At the HSE03 level, hexagonal nickel monoxide (NiO) (#194) shows a theoretical E$_{g}$^dir of 4.243 eV and a largest local magnetic moment (spin contribution) of 1.669 μB. In experiments on NiO (Fm-3m), the ordered moment is 1.8 μB (for Ni, antiferromagnetic). In experiments on NiO (R-3m), the band gap is 4.0 eV (powder, O K-edge x-ray emission and absorption).
According to GW (G0W0 from PBE), monoclinic HfPtS$_{4}$ (#10) (uniaxial [100] strain of +2%) (remark: doubtful: the step to a band edge, which was taken from another method's bands, may not hold here) has a theoretical E$_{g}$^dir of 1.695 eV.
According to DFT-LDA, body-centered tetragonal zinc(II) oxide has a theoretical E$_{g}$^dir of 0.795 eV. In experiments on ZnO (P63mc), the band gap is 3.37 eV (300 K).
At the PBE+D3(BJ) level, monoclinic ordered W$_{0.25}$Mo$_{0.75}$S$_{1.5}$Se$_{0.5}$ (#6) (uniaxial [010] strain of -0.5%) shows a theoretical E$_{g}$^dir of 1.286 eV.